DFT results

Task: estimate the GFN1-xTB (tight binding) result for Ni3 Ru1 Si4 [Pm, #6] (biaxially strained by +0.5% in the (001) plane).
Answer: volume 14.2 Å³/atom

Task: estimate the PET-OMat-S (machine-learned potential) result for K1 La1 O6 Ti2 [P4/mmm, #123] (uniaxial [100] strain of +3%).
Answer: volume 12.4 Å³/atom

Task: estimate the PET-OMat-S (machine-learned potential) result for F5 I1 Pb3 [Cmc21, #36] (P = 4.5 GPa).
Answer: volume 19.0 Å³/atom

Q: What does DFT (PBEsol) give for Co5 Fe4 Ni1 [P4/mmm, #123] (uniaxial [100] strain of +3%)?
A: The volume is 10.9 Å³/atom.

Q: What does SCAN give for CdIn2S4 [Fd-3m]?
A: The volume is 23.1 Å³/atom.
Measurements on it find a volume of 22.48 Å³/atom (diffraction).

Q: What does DFT (PBE) give for Bi1 O6 Pb2 Ta1 [P4/mmm, #123]?
A: The volume is 15.7 Å³/atom.

Q: What does DFT (PBEsol) give for Ag1 As1 Cl1 In1 [I212121, #24] (biaxially strained by -1.5% in the (001) plane)?
A: The volume is 26.9 Å³/atom.

Task: estimate the PET-OMat-S (machine-learned potential) result for Nb1 O5 Ta1 [P21/m, #11] (uniaxial [010] strain of -1.2%).
Answer: volume 14.2 Å³/atom

Q: What does DFT (PBEsol) give for BaCaMg4P4 [P2/m] (+2% biaxial strain in the (100) plane)?
A: The volume is 23.6 Å³/atom.

Q: What does MACE-MPA-0 (machine-learned potential) give for O4 Ru1 Ti1 [Pmn21, #31] (uniaxial [001] strain of -0.75%)?
A: The volume is 10.9 Å³/atom.

Q: What does DFT (PBE) give for Cd3 Mg1 O7 Zn3 [Cm, #8] (uniaxial [001] strain of -1.6%)?
A: The volume is 14.1 Å³/atom.

Task: estimate the PBE+D3(BJ) result for Pt1 Te4 V1 [P2/m, #10].
Answer: volume 24.7 Å³/atom

Task: estimate the PBE+U result for Ag1 F7 Ni3 [Imma, #74].
Answer: volume 12.4 Å³/atom

Q: What does DFT (PBEsol) give for Cd2 S1 Se1 [R-3m, #166]?
A: The volume is 21.1 Å³/atom.

Task: estimate the DFT (PBE) result for Co1 Ni1 Si4 [R-3m, #166].
Answer: volume 13.0 Å³/atom

Task: estimate the PET-MAD-S 1.6 (machine-learned potential) result for N3 Nb1 Ta1 V1 [P-6, #174].
Answer: volume 10.8 Å³/atom

Q: What does r2SCAN meta-GGA give for Ga1 In1 P2 [Pmn21, #31]?
A: The volume is 22.9 Å³/atom.

Q: What does PBEsol+D3(BJ) give for stishovite (SiO2)?
A: The volume is 7.8 Å³/atom.
Measurements on it find a volume of 7.75 Å³/atom (diffraction).

Task: estimate the PET-MAD-S 1.6 (machine-learned potential) result for RhPd [R-3m].
Answer: volume 14.3 Å³/atom

Q: What does DFT (PBEsol) give for Al1 La2 O6 Ru1 [I4/m, #87] (biaxially strained by -0.75% in the (001) plane)?
A: The volume is 11.3 Å³/atom.

Q: What does DFT (PBE) give for As3 Ga4 P1 [Amm2, #38]?
A: The volume is 23.3 Å³/atom.

Task: estimate the DFT-LDA result for Al2 Ga2 In1 Sb6 Y1 [Cm, #8].
Answer: volume 30.6 Å³/atom

Q: What does SevenNet-l3i5 (machine-learned potential) give for GeSi4C5 [I-4]?
A: The volume is 10.9 Å³/atom.

Q: What does DFT (PBE) give for Al3 As4 B1 [Pm, #6]?
A: The volume is 21.0 Å³/atom.

Task: estimate the PET-OMat-S+D3(BJ) (machine-learned potential) result for β-Si3N4 [P63/m, #176] (P63/m symmetry prior to optimization).
Answer: volume 10.4 Å³/atom
As measured, Si3N4 (P63/m) has a volume of 10.40 Å³/atom (295 K, diffraction).

Q: What does DFT (PBE) give for Al1 Ga1 In2 P4 [P3m1, #156] (P3m1 ordering, 10% unlike pairs)?
A: The volume is 23.6 Å³/atom.

Task: estimate the SevenNet-0 (machine-learned potential) result for rutile SnO2 [P42/mnm, #136] (uniaxial [001] strain of +3%).
Answer: volume 12.7 Å³/atom
As measured, unstrained SnO2 (P42/mnm) has a volume of 11.97 Å³/atom (diffraction).

Task: estimate the PBE+D3(BJ) result for CuPt-ordered GaAlAs2 (uniaxial [1-100] strain of +3%).
Answer: volume 23.2 Å³/atom

Q: What does SCAN give for CuAu-type NiPt?
A: The volume is 12.7 Å³/atom.

Q: What does DFT (PBEsol) give for CrF3 [R-3c] (+1.2% biaxial strain in the (0001) plane)?
A: The volume is 11.8 Å³/atom.

Q: What does DFT (PBE) give for Li2 Nb1 O6 Ta1 [Amm2, #38] (biaxially strained by +3% in the (100) plane)?
A: The volume is 15.0 Å³/atom.

Task: estimate the PBE+D3(BJ) result for W3MoS3Se5 [P3m1] (-3.6% biaxial strain in the (0001) plane).
Answer: volume 17.8 Å³/atom